Calculated properties

At the HSE06 hybrid DFT level, Ba2SeH2 in P-3m1, #164 shows a calculated Eg^dir of 3.319 eV, a harmonic average of the effective mass of holes over crystal directions of 0.659 m_0, a G_VRH of 19.60 GPa, a Young's modulus (Voigt–Reuss–Hill average) of 48.96 GPa, an elastic modulus C11 of 55.53 GPa and an elastic modulus C12 of 17.23 GPa.

According to PBEsol+U, LiVF6 in C2/m has a calculated E_gap of 3.32 eV.

According to r²SCAN+SOC, Ta8MnMo in P-1, #2 has a calculated E_gap of 0.00 eV.

According to AM05, TaNb2VN4 in P3m1, #156 has a density of states within about 0.2 eV of the Fermi energy of 0.135 states/eV per atom.

At the DFT (PBEsol) level, TaPd2Ga in P4/mmm, #123 shows an elastic modulus C13 of 177.6 GPa, an elastic modulus C33 of 241.9 GPa, an elastic modulus C44 of 103.0 GPa, a direction-averaged Drude plasma frequency of 6.009 eV, an intraband plasma energy for polarisation parallel to the basal plane of 6.258 eV and an orientationally averaged ρλ figure of merit of 8.735 10⁻¹⁶ Ω m².

At the HSE06 hybrid DFT level, Cd3In2GaP3Se3 in Cm, #8 shows a mean atomic volume of 26.1 A^3/atom.

At the r2SCAN meta-GGA level, InGaSbAs in P4/nmm, #129 shows a density of 6.618 g/cm³, an average nearest-neighbor distance of 2.764 Å, an a-axis length of 5.658 Å, a cell parameter along the c axis of 5.975 Å, an avg. distance from Sb to its 5 NNs of 2.810 Å and an avg. distance from As to its 5 NNs of 2.859 Å.

At the BEEF-vdW level, In4GaPAs4 in Imm2, #44 (-1.6% uniaxial deformation along [010]) shows a lowest optical-branch frequency at the BZ center (negative for an imaginary mode) of 42.65 1/cm.

At the DFT-LDA level, GaSb in P4_2/mnm, #136 shows a ΔHf of -0.06 eV/atom. Experiment gives GaSb (F-43m) a formation enthalpy of -41.9 kJ/mol.

According to HSE06 hybrid DFT, ScAl4Sb5 in I-4, #82 has a calculated E_gap of 1.87 eV.

At the PET-OMat-S (machine-learned potential) level, MnPbAl2 in I4/mmm, #139 (lattice parameters set to MnGaAl2 values) shows a lowest optical-branch frequency at the BZ center (negative for an imaginary mode) of 111.1 1/cm.

According to rVV10, In4TeSeS2 in Cm, #8 has a G_VRH of 11.87 GPa, a Young's modulus (Voigt–Reuss–Hill average) of 30.85 GPa, a highest Γ-point phonon frequency of the simulation cell of 267.2 1/cm and an isotropic Poisson ratio (VRH) of 0.300.

According to rVV10, LaHBrI in P63mc has a harmonic average of the effective mass of holes over crystal directions of 1.385 m_0, a G_VRH of 15.74 GPa, a Young's modulus (Voigt–Reuss–Hill average) of 39.50 GPa, an elastic modulus C11 of 74.08 GPa and an elastic modulus C12 of 19.82 GPa.

At the r2SCAN meta-GGA level, ordered Ge0.25Si0.75 in P3m1, #156 (biaxial ε∥ = +2.4%, (0001) plane) shows a calculated E_gap of 0.56 eV.

At the HSE06 hybrid DFT level, CuPdNi2Ge2 in P4mm shows a calculated E_gap of 0.00 eV.

At the r²SCAN+D3(BJ) level, VPt2S6 in C2/m, #12 (lattice parameters set to SnPt2S6 values) shows a magnetic moment of 0.12 Bohr magnetons per atom.

At the r2SCAN meta-GGA level, K2NaTlI4 in P2/m shows a ΔHf of -1.52 eV/atom.

According to r²SCAN+D3(BJ)-ATM, NaInSe2 in I-42d, #122 has an average electronic part of the relative permittivity of 4.866 and a polarization-averaged long-wavelength refractive index of 2.206.

At the DFT (PBEsol) level, CaS2 in Immm shows a lowest optical-branch frequency at the BZ center (negative for an imaginary mode) of 127.9 1/cm.

At the PBEsol+D3(BJ) level, ZnTe in F-43m, #216 (+1.6% [111] uniaxial strain, lateral dimensions fixed) shows a calculated E_gap of 1.33 eV. Measurements on unstrained ZnTe (F-43m) find a band gap of 2.3 eV (300 K).

According to r2SCAN meta-GGA, SrGa4O7 in C2/c (+0.75% uniaxial strain along [010]) has a mean atomic volume of 14.3 A^3/atom. As measured, unstrained SrGa4O7 (C2/c) has a volume of 14.11 Å³/atom (diffraction).

At the HSE06 hybrid DFT level, YPtAs in P6_3mc, #186 shows a density of states within about 0.2 eV of the Fermi energy of 0.173 states/eV per atom.

At the vdW-DF-cx level, LaNi2Si in Pmmn, #59 shows a density of states within about 0.2 eV of the Fermi energy of 0.927 states/eV per atom.

According to DFT-LDA, Sc4AgAl3 in Pmmm, #47 has a mean atomic volume of 18.4 A^3/atom.

At the PET-OMAD-S (machine-learned potential) level, La2InSi2 in Immm, #71 shows a ΔHf of -0.66 eV/atom.

According to MACE-MPA-0 (machine-learned potential), Si5C in P3m1 (+1.6% biaxial strain in the (0001) plane) has a strain energy per atom of 3.863 meV per atom and an avg. in-plane stress (+ = tension) of 2.262 GPa.

At the DFT-LDA level, SnGeSi4 in I-4m2, #119 (biaxial ε∥ = -2.25%, (001) plane) shows a strain energy per atom of 10.66 meV per atom and an avg. in-plane stress (+ = tension) of -3.459 GPa.

At the DFT-LDA level, Fe2Rh in Fd-3m, #227 shows a density of states within about 0.2 eV of the Fermi energy of 1.527 states/eV per atom, an electron spin polarization in an energy window around EF of 51.92 % and a maximum site-projected spin moment of 1.771 μ_B.

According to SOGGA, LaCeIr2Ga6 in Amm2 has a mean atomic volume of 18.8 A^3/atom.

At the HISS+SOC level, zircon-type YVO4 (remark: without LO-TO splitting) shows a maximum zone-center phonon frequency (no LO-TO splitting) of 970 1/cm. As measured, YVO4 (I41/amd) has a highest zone-centre phonon of 891 cm⁻¹ (powder, FT-Raman).

According to DFT (PBEsol), TiPt2In in Fm-3m, #225 has a density of states within about 0.2 eV of the Fermi energy of 0.800 states/eV per atom, a mean carrier speed at the Fermi energy of 3.886 10⁵ m/s, an elastic modulus C11 of 181.5 GPa, an elastic modulus C12 of 195.2 GPa and an elastic modulus C44 of 44.64 GPa.

At the r²SCAN+rVV10 level, A15 Fe shows a magnetic moment of 2.67 Bohr magnetons per atom. When Fe (Im-3m) is measured, the saturation moment per atom is 2.22 μB (magnetization).